Computed values

| Formula | Symmetry | System | Theory | Remark | Result | experiment |
|---|---|---|---|---|---|---|
| TiCo2Hg | Fm-3m | on the lattice of TiCo2Sn | DFT-LDA | - | net magnetic moment 0.00 μB per atom | - |
| GeSi$_{5}$ | Pmma, #51 | at 3 GPa | GGA-PBE | - | volume 20.3 Å³ per atom | - |
| Ge$_{2}$SnS$_{2}$Te | Imm2, #44 | - | PET-OMat-S (machine-learned potential) | without LO-TO splitting | highest zone-center phonon frequency 227 cm⁻¹ | - |
| Mg$_{4}$Se$_{3}$Te | P3m1, #156 | - | PET-MAD-S 1.6 (machine-learned potential) | - | volume 28.1 Å³ per atom | - |
| ε-molybdenum trioxide | - | - | SCAN | doubtful: it includes the strain energy of another functional's geometry | energy relative to the Cmcm structure -21.28 meV/atom | - |
| A15 V$_{3}$Au | Pm$\bar{3}$n, #223 | - | SevenNet-0 (machine-learned potential) | - | formation energy -0.04 eV per atom | - |
| CaMg$_{2}$Sb$_{2}$ | P$\bar{3}$m1, #164 | +1% uniaxial strain along [11-20] | PET-OMAD-S+D3(BJ) (machine-learned potential) | - | volume 26.4 Å³ per atom | unstrained CaMg2Sb2 (P-3m1): volume = 28.51 Å³/atom (diffraction) |
| AsI$_{3}$ (arsenic triiodide) | R$\bar{3}$, #148 | - | rev-vdW-DF2 | - | mean electron effective mass 0.46 electron masses | - |
| CsCl-type ZrCu | - | - | EAM (force field) | - | volume 16.2 Å³ per atom | - |
| Pb$_{5}$C$_{4}$Ge | R3m, #160 | - | DFT-LDA | - | density of states within about 0.2 eV of the Fermi level 0.190 states/eV per atom | - |
| ZrHfS4 | P-4m2 | - | PET-MAD-S 1.6 (machine-learned potential) | - | volume 20.9 Å³ per atom | - |
| Cs$_{2}$Tl$_{2}$Br$_{3}$Cl$_{3}$ | Fmm2, #42 | +0.8% uniaxial strain along [010] | r2SCAN+D4 | doubtful | hole mass (harmonic mean over directions) 0.559 m_e | - |
| TaWTe$_{4}$ | - | 2D sheet, -2% biaxial strain in its plane | LDA+SOC | - | density of states within about 0.2 eV of the Fermi level 0.633 states/eV per atom | - |
| MoS2 | - | sheet | r2SCAN meta-GGA | - | ionization potential 6.15 eV | - |
| NbVC | P3m1 | +4.5% biaxial strain in the (11-20) plane | GGA-PBEsol | - | volume 13.1 Å³ per atom | - |
| NaO4I | I41/a | +1.2% uniaxial strain along [110] | DFT-LDA | - | lowest optical phonon at the zone centre (negative if imaginary) 94.04 cm⁻¹ | - |
| FeTi$_{2}$S$_{2}$Se$_{2}$ | C2/m, #12 | at 20 GPa | GGA-PBE | - | density of states within about 0.2 eV of the Fermi level 0.452 states/eV per atom | - |
| SnCdZn$_{2}$O$_{4}$ | Pm, #6 | - | MACE-MPA-0 (machine-learned potential) | - | bulk modulus 68 GPa | - |
| AuCu$_{5}$Sn$_{6}$ | C2/m, #12 | +3% biaxial strain in the (010) plane | GGA-PBE | - | longest distance from Cu to its first shell of neighbours 2.843 Å; strain normal to the (010) plane -3.197 % | - |
| Zr$_{2}$VRu$_{3}$Si$_{3}$ | Amm2, #38 | - | optB88-vdW | doubtful: it includes the strain energy of another functional's geometry | formation energy -0.71 eV per atom | - |
| CdZn$_{3}$O$_{4}$ | P$\bar{4}$3m, #215 | - | GGA-PBEsol | - | lowest optical phonon at the zone centre (negative if imaginary) 95.50 cm⁻¹ | - |
| Pb$_{3}$Si | P$\bar{4}$m2, #115 | - | r2SCAN meta-GGA | - | formation energy 0.33 eV per atom | - |
| alpha-titanium trichloride | R$\bar{3}$, #148 | - | DFT-LDA | - | largest spin moment on one atom 1.019 μB | - |
| Be$_{5}$CoO$_{6}$ | Cm, #8 | - | DFT-LDA | not the ground state | mean distance from the Co site to its 4 nearest neighbours 1.875 Å | - |
| Cu$_{2}$VN$_{2}$Br | P$\bar{6}$m2, #187 | - | GGA-PBEsol | - | net magnetic moment 0.10 μB per atom | - |
| In$_{2}$PBi | P3m1, #156 | - | GGA-PBE | - | formation energy -0.03 eV per atom | - |
| ilmenite-type magnesium metagermanate | R$\bar{3}$, #148 | - | DFT-LDA | - | density 5.065 g/cm³; mean distance to the nearest neighbour 1.887 Å; lattice constant a 4.919 Å; lattice constant c 13.61 Å; mean distance from the Ge site to its 6 nearest neighbours 1.901 Å | density = 4.97 g/cm³ (ilmenite), a = 4.937, c = 13.741 Å (298 K, X-ray powder diffraction) |
| HfPtSe$_{4}$ | P2/m, #10 | +1% biaxial strain in the (100) plane | rVV10 | - | volume 24.4 Å³ per atom | - |
| TaVO$_{5}$ | Pmc2$_{1}$, #26 | - | GGA-PBEsol | doubtful: it relaxed to a cell whose proportions differ from the given one's by over 8% | hole mass (harmonic mean over directions) 3.750 m_e | - |
| ErCo12B6 | R-3m | - | GGA-PBE | - | volume 9.8 Å³ per atom | - |
| Mg$_{7}$Ti | P$\bar{6}$m2, #187 | -0.75% biaxial strain in the (0001) plane | GGA-PBE | - | density of states within about 0.2 eV of the Fermi level 0.657 states/eV per atom; spin polarisation near the Fermi level 8.39 %; largest spin moment on one atom 1.019 μB; energy relative to the unstrained cell 0.905 meV/atom; mean in-plane stress, positive in tension -0.768 GPa | - |
| AuSbS$_{2}$ | P3m1, #156 | - | PET-MAD-S 1.6 (machine-learned potential) | without LO-TO splitting | highest zone-center phonon frequency 355 cm⁻¹ | - |